DFT (LDA) gives the (11-20) surface of AgAsBa (P63/mmc) (9.0-Å-thick slab) a surface energy per unit area of 0.91 J/m².

DFT-PBE gives the neutral tellurium vacancy (site 2 of 2) in SeTe2Zn3 (Cmc21) (24-atom host supercell, chemical potentials taken from the elemental phases) an E_f of 2.82 eV.

vdW-DF2 gives a sheet of rhombohedral chromium(III) bromide (1L nanosheet) a net magnetization of 0.75 Bohr magnetons per atom.

DFT-PBEsol predicts that neutral antisite germanium on the tin sublattice (site 2 of 2) in Ge2N4Sn (Pm) (28-atom host supercell, chemical potentials taken from the elemental phases) (remark: doubtful: it includes the strain energy of another functional's geometry) has an E_f of -1.06 eV.

DFT-PBEsol gives Hf3TaTi4Si8 (Pm) an E_form of -0.81 eV per atom.

RPBE gives palladium substituting for rhodium in Ga4Li2PtRh (R-3m) (+2% biaxial strain in the (0001) plane (cubic {111}), 25% Pd substitution) a density of electronic states g(E) within roughly 0.4 eV on either side of the Fermi level of 0.304 states/eV per atom.

HSE06@PBE gives the (100) surface of AsGa6P3Sb2 (C2) (18.4-Å-thick slab) a computed energy gap of 1.31 eV.

DFT-HSE06 gives the (100) surface of γ-triphosphorus pentanitride (3.9-Å-thick slab) a computed lowest direct band-gap energy E_dir of 0.699 eV.

HSE06@PBE predicts that a sheet of β-indium monoselenide (1L nanosheet) has a computed lowest direct band-gap energy E_dir of 2.397 eV. Experimentally, bulk InSe (P63/mmc) has a band gap of 1.28 eV.

PET-OMat-S (machine-learned potential) predicts that the (100) surface of NaPd3 (I4/mmm) (7.9-Å-thick slab) has a surface energy per unit area of 0.84 J/m².

DFT-r2SCAN gives the (0001) surface of α-quartz beryllium fluoride (P3121) (7.0-Å-thick slab) a computed energy gap of 8.05 eV.

SevenNet-0 (machine-learned potential) predicts that the (001) surface of NbPZr (Pnma) (4.1-Å-thick slab) has a surface energy per unit area of 1.98 J/m².

DFT-r2SCAN predicts that vanadium substituting for titanium (site 1 of 2) in C4Ti3W (R-3m) (V doping level: 16.7%) has a density of electronic states g(E) within roughly 0.4 eV on either side of the Fermi level of 0.322 states/eV per atom.

SCAN gives a sheet of BaSnF4 (barium tetrafluorostannate) (P4/nmm) (2L) an electron affinity χ of 2.16 eV.

DFT (LDA) predicts that AlGa4In3O12 (R3) (remark: doubtful) has a directionally averaged hole effective mass (harmonic mean) of 2.304 m₀.

GLLB-SC gives AlGaO3 (R-3) a computed energy gap of 6.71 eV. As measured, AlGaO3 (alloy, R-3c) has a band gap of 6.45 eV (film, XPS energy-loss onset).